{"formula": "Li2MgGeO4", "sg": "Pmn21", "xc": "r2SCAN meta-GGA", "B_0 [GPa]": 91}
{"formula": "PbLaBi3Nb2O11Te", "sg": "No. 4", "xc": "r2SCAN meta-GGA", "B_0 [GPa]": 75}
{"formula": "CaPb4Te5 (calcium lead telluride)", "sg": "No. 139", "xc": "r²SCAN+rVV10", "B_0 [GPa]": 44}
{"formula": "SrCaTi2Pd4Sb4", "sg": "No. 82", "xc": "r2SCAN meta-GGA", "B_0 [GPa]": 89}
{"formula": "PbPt2O4 (lead platinum oxide)", "sg": "No. 2", "xc": "r²SCAN+rVV10", "B_0 [GPa]": 117}
{"formula": "Hf7ZrO16 (hafnium zirconium oxide)", "sg": "No. 1", "xc": "r2SCAN meta-GGA", "B_0 [GPa]": 220}
{"formula": "NbMoO4 (niobium molybdenum oxide)", "sg": "No. 18", "xc": "r²SCAN+U", "B_0 [GPa]": 190}
{"formula": "Sn2SiS4", "sg": "No. 14", "xc": "r²SCAN+rVV10", "B_0 [GPa]": 17}
{"formula": "SrNd3Te4", "sg": "Pm-3m", "xc": "GGA-PBEsol", "B_0 [GPa]": 58}
{"formula": "Cu2ZnGaSi2P3S3", "sg": "No. 144", "xc": "r²SCAN+rVV10", "B_0 [GPa]": 94}
{"formula": "GeOS", "sg": "I212121", "xc": "r2SCAN meta-GGA", "B_0 [GPa]": 29}
{"formula": "Sc3TiB8", "sg": "P6/mmm", "xc": "r2SCAN meta-GGA", "B_0 [GPa]": 210}
{"formula": "TaW3C4 (tantalum tungsten carbide)", "sg": "No. 187", "xc": "r2SCAN meta-GGA", "B_0 [GPa]": 376}
{"formula": "tetragonal PdO", "sg": "P42/mmc", "xc": "r2SCAN meta-GGA", "B_0 [GPa]": 180}
{"formula": "Rb7Na3Er4GeF24", "sg": "No. 146", "xc": "r²SCAN+rVV10", "B_0 [GPa]": 41}
{"formula": "Cu2MgO4 (copper magnesium oxide)", "sg": "No. 10", "xc": "r²SCAN+U", "B_0 [GPa]": 54}
{"formula": "AcTa2O6 (actinium tantalum oxide)", "sg": "No. 123", "xc": "r²SCAN+rVV10", "B_0 [GPa]": 219}
{"formula": "LuBiGa2Mo2O12", "sg": "No. 7", "xc": "r²SCAN+U", "B_0 [GPa]": 148}
{"formula": "CaY2Sn", "sg": "P4/mmm", "xc": "GGA-PBEsol", "B_0 [GPa]": 48}
{"formula": "Li5NbO5 (lithium niobium oxide)", "sg": "No. 12", "xc": "r2SCAN meta-GGA", "B_0 [GPa]": 108}
{"formula": "K5Na2LiSi8", "sg": "P212121", "xc": "r2SCAN meta-GGA", "B_0 [GPa]": 20}
{"formula": "YCuO2", "sg": "P-6m2", "xc": "r²SCAN+U", "B_0 [GPa]": 120}
{"formula": "HgCdSnS4 (mercury cadmium tin sulfide)", "sg": "No. 74", "xc": "r²SCAN+rVV10", "B_0 [GPa]": 70}
{"formula": "Ta2N3 (tantalum nitride)", "sg": "No. 115", "xc": "r²SCAN+rVV10", "B_0 [GPa]": 362, "measured": "Ta2N3 (Pnma): bulk modulus 319 GPa (powder, experimental bulk modulus from cited work)"}